First-principles data

When a 2D slab of SnBiInTe4 is calculated with GGA-PBE, the hole mass (harmonic mean over directions) is 0.240 m_e. We ran LDA on γ-Nb4N3 and found that its lattice constant a is 4.321 Å, its lattice constant c is 8.510 Å, its density is 8.645 g/cm³, its mean distance to the nearest neighbour is 2.135 Å, its shortest distance from N to its first shell of neighbours is 2.128 Å and its longest distance from N to its first shell of neighbours is 2.161 Å. Experiment gives Nb4N3 (I4/mmm) a = 4.386, c = 8.683 Å (γ). Experiment gives NbN0.75 (alloy, tetragonal, I4/mmm) a density of 8.32 g/cm³ (300 K, 42.9 at.% N). When Ge2SbGaTe5 (space group P3m1) (+1.2% uniaxial strain along [0001]) is calculated with rev-vdW-DF2, the density of states within about 0.2 eV of the Fermi level is 0.319 states/eV per atom, the energy relative to the unstrained cell is 0.438 meV/atom and the uniaxial stress, positive in tension is 0.399 GPa. When Li2PbSrH6 (space group P4/mmm) is calculated with GGA-PBEsol, the bulk modulus is 49 GPa. We ran GGA-PBE on ordered Cd0.5Zn0.5S (space group R3m) and found that its energy relative to the P-4m2 order is 13.90 meV/atom. When FeSi-type ruthenium monosilicide (space group P2_13) ([111] axis strained by +3%, remaining dimensions unchanged) is calculated with GGA-PBE, the calculated band gap is 0.2 eV. In experiments on unstrained RuSi (P213), the band gap is 0.31 eV (activated resistivity). We ran GGA-PBE on zinc blende cadmium telluride (+1% [001] uniaxial strain) and found that its energy relative to the unstrained cell is 0.241 meV/atom and its uniaxial stress, positive in tension is 0.214 GPa. We ran GGA-PBEsol on RbBe2BO3F2 (space group R32) (using the CsBe2BO3F2 cell parameters) and found that its lowest optical phonon at the zone centre (negative if imaginary) is 59.97 cm⁻¹, its mean electronic relative permittivity is 2.169, its long-wavelength refractive index (mean over directions) is 1.473 and its birefringence (extraordinary less ordinary index) is -0.079. When unstrained RbBe2BO3F2 (R32) is measured, the size of the birefringence is 0.078 (at 400 nm). When CoAs (space group Pnma) is calculated with PW91, the density of states within about 0.2 eV of the Fermi level is 0.597 states/eV per atom, the spin polarisation near the Fermi level is 14.37 % and the largest spin moment on one atom is 0.257 μB. When RuCu2Al (space group R-3m) is calculated with PET-OMat-S (machine-learned potential), the formation energy is -0.2 eV per atom. When ordered Sc0.6In0.4N (space group R-3m) (-3.6% [0001] uniaxial strain) is calculated with GGA-PBEsol, the mean transverse strain is 0.809 %. When RuNi2Cu2 (space group C2/m) (-1.5% biaxial strain parallel to (100)) is calculated with GGA-PBEsol, the magnetic moment is 0.4 μB per atom. We ran GGA-PBEsol on SrCaW2O6 (space group P4/mmm) and found that its formation energy is -2.4 eV per atom. When a 2D slab of ordered TiSe1.5S0.5 is calculated with PBE+rVV10L, the calculated band gap is 0.4 eV. We ran HSE06@PBE on double perovskite Cs2KInF6 (under +3% shear between [110] and [001]) and found that its calculated smallest direct gap is 7.676 eV. We ran SevenNet-l3i5+D3(BJ) (machine-learned potential) on AgBiCl4 (space group C2/m) and found that its formation energy is -0.9 eV per atom.